DFT-r2SCAN predicts that ZnMnSe2 [R3m] (remark: not the ground state) has a magnetic moment of 1.25 μ_B/atom.
DFT-PBE gives Ru4N3 [I4/mmm] (on the lattice of Nb4N3) a magnetic moment of 0.12 μ_B/atom.
rev-vdW-DF2 predicts that Cr2OTeCl2 [Pmm2] (on the lattice of Cr2OTeBr2) has a magnetic moment of 1.09 μ_B/atom.
SCAN gives AlMn6BSb [P-6] (spins alternating (0001) planes) a magnetic moment of 0.39 μ_B/atom.
DFT-PBEsol gives NiCo8Mo2Ta [Pmm2] a magnetic moment of 0.00 μ_B/atom.
DFT-HSE06 predicts that a two-dimensional crystal of FeVCl6 has a magnetic moment of 0.38 μ_B/atom.
DFT-HSE06 gives CrS2 [Fd-3m] (started as R-3m) a magnetic moment of 0.78 μ_B/atom.
DFT-r2SCAN predicts that LiPVO4 [Cmcm] has a magnetic moment of 0.00 μ_B/atom.
DFT-PBEsol predicts that MnCrNb2P2 [Pmn2_1] (+3% shear strain between [100] and [010]) has a magnetic moment of 0.46 μ_B/atom.
DFT-r2SCAN predicts that calcite-type FeBO3 [R-3c] (spins ferromagnetic) has a magnetic moment of 1.00 μ_B/atom.
DFT (LDA) gives CrNiO4 [Cmcm] (+0.8% biaxial strain in the (001) plane) a magnetic moment of 0.26 μ_B/atom.
DFT-HSE06 predicts that CsCl-type CoSi [Pm-3m] has a magnetic moment of 0.47 μ_B/atom.
DFT-PBEsol predicts that Co12Ti2P7 [P-6] has a magnetic moment of 0.23 μ_B/atom.
RPBE predicts that VZrSe4 [Pc] has a magnetic moment of 0.17 μ_B/atom.
DFT-r2SCAN predicts that Ni2AgBaF7 [Imma] has a magnetic moment of 0.00 μ_B/atom.
DFT-PBEsol gives AgAu2Co [C2/m] (+1.6% uniaxial strain along [100], other dimensions held) a magnetic moment of 0.43 μ_B/atom.
DFT-r2SCAN predicts that NiAgTlF4 [I4mm] has a magnetic moment of 0.29 μ_B/atom.
DFT-PBEsol gives Pd2HoCa [Fm-3m] (+3% biaxial strain in the (001) plane) (remark: not the ground state) a magnetic moment of 0.90 μ_B/atom.
r2SCAN+rVV10 predicts that HCrO2 [Cmcm] has a magnetic moment of 0.75 μ_B/atom.
DFT-PBEsol predicts that stannite-type SnMnCu2S4 has a magnetic moment of 0.60 μ_B/atom. Measurements on SnMnCu2S4 (I-42m) find a saturation moment per atom of 0.5875 μB (in a saturating field, 1.4 K, vibrating-sample magnetometry).
DFT-PBEsol predicts that Ca2TiVO6 [P4/mmm] (remark: doubtful) has a magnetic moment of 0.05 μ_B/atom.
DFT-PBEsol gives LiMn3Fe2O8 [R3m] (at 1.5 GPa) a magnetic moment of 0.86 μ_B/atom.
WC predicts that CuNiIr2 [I4/mmm] (on the lattice of Co2NiCu) has a magnetic moment of 0.00 μ_B/atom.
WC+U predicts that FeNaO2 [C2/m] (+1% biaxial strain in the (100) plane) has a magnetic moment of 0.00 μ_B/atom. In the lab, unstrained FeNaO2 (R-3m) shows a saturation moment per atom of 1.25 μB (in a saturating field, pulsed-field magnetization to 25 T).